{"compound": "NbRhSn", "space_group": "F-43m, No. 216", "measured": "volume = 19.21 Å³/atom (diffraction)", "method": "r2SCAN+rVV10", "volume per atom [Å³/atom]": 19.4}
{"compound": "CoCu3Al4", "space_group": "Im-3m", "method": "r²SCAN", "volume per atom [Å³/atom]": 12.4}
{"compound": "Zn2AuGaO4", "space_group": "I-42m, No. 121", "method": "r²SCAN", "volume per atom [Å³/atom]": 12.7}
{"compound": "PbZr4S8", "space_group": "R-3m", "method": "r2SCAN+rVV10", "volume per atom [Å³/atom]": 24.6}
{"compound": "Li3VO4", "space_group": "Pmn21", "measured": "volume = 10.65 Å³/atom (diffraction)", "method": "r²SCAN", "volume per atom [Å³/atom]": 10.5}
{"compound": "Zr5N4", "space_group": "I4/m", "system": "no spin", "method": "r²SCAN", "volume per atom [Å³/atom]": 13.5}
{"compound": "V16NSe15", "space_group": "Cm, No. 8", "method": "r²SCAN", "volume per atom [Å³/atom]": 17.8}
{"compound": "Y15FeGe16O56", "space_group": "Cm", "method": "r²SCAN", "volume per atom [Å³/atom]": 11.0}